Calculated properties

In1 P1 S4 (space group No. 82) / optB86b-vdW / computed E$_{g}$: 2.21 eV [experiment: band gap 3.44 eV]
bixbyite Y$_{2}$O$_{3}$, r2SCAN-optimized structure / r2SCANh / computed E$_{g}$: 5.46 eV [experiment: optical gap 5.61 eV (polycrystal, Tauc analysis of the UV absorption edge)]
Pb3O4 (space group P42/mbc), on the r2SCAN structure / G₀W₀@r2SCAN, plus r2SCAN's shift by spin-orbit coupling / computed E$_{g}$: 2.47 eV [experiment: band gap 2.25 eV (red lead)]
B3 Ba6 Bi1 S12 (space group No. 14), after r2SCAN+rVV10 structural relaxation / hybrid DFT (HSE06) / computed E$_{g}$: 3.46 eV
Sr2Co2O5 (space group Ima2) / HSE06+D3 / computed E$_{g}$: 2.65 eV
Ba2 Cu3 Na1 S5 (space group No. 12) / optB86b-vdW / computed E$_{g}$: 0.39 eV
ilmenite FeTiO$_{3}$, structure optimized with r2SCAN+U / r2SCANh / computed E$_{g}$: 1.76 eV
Rb3Nb2AsSe11 (space group Cc) / r2SCANh / computed E$_{g}$: 2.02 eV
Ag1 Te2 Tl1 (space group No. 119), after r2SCAN+rVV10 structural relaxation / HISS / computed E$_{g}$: 0.00 eV [experiment: Ag1 Te2 Tl1 (phase not stated): band gap 0.6 eV]
Ba2 Ga1 Te5 Y1 (space group No. 36), after r2SCAN+rVV10 structural relaxation / PBEsol with its own U and V / computed E$_{g}$: 0.40 eV [experiment: band gap 1.08 eV (powder, diffuse reflectance)]
NaNO2 (space group Imm2) / r2SCANh / computed E$_{g}$: 3.93 eV [experiment: optical gap 3.14 eV (293 K)]
Ag5SbS4 (space group Cmc21), on the r2SCAN structure / PBEsol with ACBN0's U's / computed E$_{g}$: 1.33 eV [experiment: band gap 1.6 eV (stephanite)]
Cs1 Ge1 Se4 Sm1 (space group No. 19) / revPBE+D3 (remark: 4f levels left out) / computed E$_{g}$: 1.61 eV [experiment: band gap 2.2 eV]
triclinic TlSbS$_{2}$ / r2SCANh / computed E$_{g}$: 2.22 eV [experiment: band gap 1.42 eV (thermal gap, conductivity vs temperature)]
tetragonal TlInTe2 (space group I4/mcm), on the r2SCAN+rVV10 structure / r2SCAN0 / computed E$_{g}$: 1.74 eV [experiment: band gap 0.86 eV (indirect)]
orthorhombic PdS$_{2}$ (space group No. 61), r2SCAN-optimized structure / r2SCANh / computed E$_{g}$: 0.99 eV [experiment: band gap 0.7 eV]